Computed values

[DFT-LDA] Li2VO2F (lithium vanadium oxyfluoride), slab cut parallel to the (100) plane, thickness: approx. 9 Å, indexing: ordered cell, substitution: Mn for outermost V: electronic density of states near the Fermi level (within about 0.2 eV) = 0.313 states/eV per atom, spin polarization ratio near the Fermi energy = -2.42 %, maximum atom-resolved spin moment = 3.270 μB
[PBE+D3(BJ)] ilmenite-type magnesium metasilicate, Sn incorporated on the Mg sublattice, 1 of 14 replaced (remark: doubtful: it includes the strain energy of another functional's geometry): ΔE_sub = 6.38 eV
[revPBE] InGa3Al2As2Sb4 in Cm (remark: doubtful: it includes the strain energy of another functional's geometry): mixing enthalpy with respect to Cm Ga2AlAsSb2 and Cm In2AlAsSb2 = 0.518 meV atom⁻¹
[PET-OMAD-S (machine-learned potential)] ordered Cd0.5Zn0.5O in P3m1, neutral Zn antisite on the Cd site, vs. pure elements, 36 atoms/cell: formation energy E_f = -1.06 eV
[DFT (PBEsol)] Ta2N (ditantalum nitride) in I4_1/amd, (110) surface plane, slab thickness = 6.2 Å: electronic density of states near the Fermi level (within about 0.2 eV) = 0.831 states/eV per atom
[DFT (PBE)] pyrite-type PtSb2 in Pa-3, (111) surface, 7.5 Å film (remark: doubtful: the cell's symmetry or starting geometry may have kept it from a lower structure): electronic density of states near the Fermi level (within about 0.4 eV) = 0.657 states/eV per atom
[PW91] Hg2PbSn in Cmmm (remark: doubtful: it includes the strain energy of another functional's geometry): mixing enthalpy with respect to C2/m Pb3Sn and C2/m Hg3Sn = -6.939 meV atom⁻¹
[DFT (PBEsol)] Fe3Ge in Pm-3m, (111) surface, 8.3 Å film: work function = 4.78 eV
[PBE0@PBE] ordered W0.5Mo0.5Se0.5Te1.5 in Pm, 2D form, N = 2 layers: calculated minimum direct band gap = 2.019 eV
[r2SCAN meta-GGA] Zr2Ti3N5 in I4/mmm, C substituting for N (next to 1 Ti and 5 Zr), 20% C: cell length a = 3.145 Å, c-axis length = 21.96 Å, mean distance between the dopant and its 6 nearest neighbours = 2.245 Å, relative change in volume per atom = 1.721 %
[PET-MAD-S 1.6 (machine-learned potential)] ordered In0.75Al0.25N in P3m1: heat of formation = -0.42 eV atom⁻¹
[HSE06+D3(BJ)] Bi2O2S (bismuth oxysulfide) in I4/mmm: calculated band gap = 1.51 eV
[r2SCAN meta-GGA] ordered Sn1.5Si1.5N4 in P-6, Ga incorporated on the Si sublattice, 1 of 6 replaced (remark: doubtful): total spin moment m_s of the cell = 1 μB
[r2SCAN meta-GGA] MoGeSi(001) in Cmcm, slab thickness = 11.6 Å (remark: doubtful: it includes the strain energy of another functional's geometry): surface formation energy = 2.02 J/m^2
[EAM (force field)] Ag (elemental silver) in Fm-3m: mean atomic volume = 17.1 Å3/atom [experimental value: volume = 17.06 Å³/atom (diffraction)]
[PET-OMat-S (machine-learned potential)] Al3BAs4 in P-43m: isotropic aggregate V_S = 3.557 km/s, Debye temperature (elastic) = 425.7 K
[DFT (PBEsol)] Zr3MoC4(010) in C2/m, slab thickness = 4.9 Å: work function = 3.60 eV
[HSE06 hybrid DFT] α-cristobalite SiO2 in P41212: calculated band gap = 7.40 eV [experimental value: SiO2 (quartz, P3121): band gap = 9.0 eV (approximate)]
[optB88-vdW] TiMoN in I-4m2 (remark: doubtful: it includes the strain energy of another functional's geometry): heat of formation = -0.95 eV atom⁻¹
[vdW-DF2] SnSi2Ge3 in P3m1, Ga incorporated on the Si sublattice (site 2 of 2), 1 of 8 replaced (remark: doubtful: it includes the strain energy of another functional's geometry): ΔE_sub = -0.29 eV
[DFT (PBEsol)] gamma-molybdenum monocarbide(11-20), slab thickness = 7.2 Å: electronic density of states near the Fermi level (within about 0.2 eV) = 0.454 states/eV per atom
[r2SCAN meta-GGA] Li2MgSi in P-43m, neutral Li vacancy defect (site 2 of 3), 32 atoms per supercell: calculated widest band gap in the vicinity of the Fermi level = 0.399 eV, calculated occupied-unoccupied gap = 0.000 eV
[r2SCAN meta-GGA] ordered Ta0.5Nb0.5C in P-6m2, Hf incorporated on the Nb sublattice, 1 of 8 replaced (remark: doubtful): ΔE_sub = -0.63 eV
[DFT (PBEsol)] SnPt2S2Te3Se, sheet (remark: doubtful): electron affinity = 4.18 eV
[DFT (PBE)] PtCuAl4(110) in Cmme, slab thickness = 6.6 Å (remark: doubtful: it includes the strain energy of another functional's geometry): surface formation energy = 1.25 J/m^2
[PBE+D3(BJ)] cubic cesium tin(IV) bromide, Se incorporated on the Br sublattice, 4.17% Se doping: calculated widest band gap in the vicinity of the Fermi level = 0.509 eV, calculated occupied-unoccupied gap = 0.000 eV
[SevenNet-l3i5 (machine-learned potential)] CoNiSi4 in P4/mmm, (101) surface, 12.3 Å film: surface formation energy = 1.15 J/m^2
[DFT (PBEsol)] Si3C in R3m, As incorporated on the Si sublattice (next to 3 C), 1 of 21 replaced: electronic density of states near the Fermi level (within about 0.4 eV) = 0.170 states/eV per atom
[DFT (PBEsol)] RuNi2AgAl4 in P4/mmm, neutral Ag vacancy defect, 32 atoms per supercell: electronic density of states near the Fermi level (within about 0.4 eV) = 0.444 states/eV per atom
[DFT (PBEsol)] B2 NiMn in Pm-3m, (110) surface, 6.1 Å film: average nearest-neighbour interatomic distance = 2.433 Å, distance between the top and bottom atomic planes of the slab = 4.153 Å, shortest interatomic distance = 2.372 Å
[DFT (PBEsol)] HfNb2(11-20) in P-3m1, slab thickness = 4.7 Å (remark: doubtful): electronic density of states near the Fermi level (within about 0.2 eV) = 1.371 states/eV per atom
[PET-MAD-S 1.6+D3(BJ) (machine-learned potential)] GaB2AsSb2 in Cm, neutral Ga-on-B antisite, 30-atom cell, from the pure elements: formation energy E_f = -0.34 eV